Simulation summary

- ISbTa [P6̄m2]: DFT (PBE) density of states within about 0.4 eV of the Fermi level 0.747 states/eV per atom
- Au₃Fe₃O₈ [R32], (0001) in-plane biaxial strain of -3%: DFT (PBEsol) density of states within about 0.4 eV of the Fermi level 0.584 states/eV per atom, spin polarisation near the Fermi level -58.06 %, largest spin moment on one atom 2.403 μB
- Ta2O5 [Cmmm], +1.6% biaxial strain in the (001) plane, other dimensions held: SCAN hole mass (harmonic mean over directions) 2.182 m_e
- Pb2SnSe3 [P-3m1]: SevenNet-0 (machine-learned potential) volume 29.3 Å³ per atom
- AsBi₄IO₄ [C2/m], +0.75% [001] uniaxial strain: r2SCANh computed band gap 0.93 eV
- Ag₂CuSn [Fm3̄m], constrained to the LiAg₂Sn lattice: DFT (PBE) computed band gap 0.00 eV
- CuAu-ordered Al₀.₅Ga₀.₅N [P4̄m2]: HSE06@PBE computed band gap 4.37 eV
- Hf₂NaO₆Sb [I4̄2m]: PET-OMat-S (machine-learned potential) (remark: without LO-TO splitting) top optical phonon 805 cm⁻¹
- B₅N₆Sc [Amm2]: PBE+D3(BJ) computed smallest direct gap 1.201 eV
- AgCu5Sn2 [Pmm2], +0.8% biaxial strain in the (001) plane: PET-OMAD-S (machine-learned potential) volume 14.7 Å³ per atom
- Zr2Mo5CrN8 [P2/m], +3.6% biaxial strain in the (001) plane: DFT (PBEsol) volume 10.6 Å³ per atom
- AlBi₂FeO₆ [R3]: DFT (PBE) largest spin moment on one atom 4.149 μB
- Mo₅Ta₃ [Pmmm], (010) in-plane biaxial strain of +3%: DFT (PBEsol) density of states within about 0.2 eV of the Fermi level 0.581 states/eV per atom, energy relative to the unstrained cell 30.23 meV/atom, mean in-plane stress, positive in tension 9.798 GPa
- B1 CeN: MACE-MPA-0 (machine-learned potential) volume 16.1 Å³ per atom [measured: volume = 15.73 Å³/atom (diffraction)]
- B2 CoAl [Pm-3m]: DFT (PBE) density of states within about 0.2 eV of the Fermi level 0.430 states/eV per atom, shear modulus (Hill average) 109.6 GPa, Young's modulus (Hill average) 273.3 GPa, elastic constant C11 280.3 GPa, elastic constant C12 129.6 GPa, elastic constant C44 140.9 GPa [measured: Young's modulus = 294 GPa (B2)]
- Co₃Rh [R3̄m]: DFT (PBE) density 9.716 g/cm³, mean distance to the nearest neighbour 2.501 Å, lattice constant a 2.585 Å, lattice constant c 24.78 Å, mean distance from the Co site to its 12 nearest neighbours 2.554 Å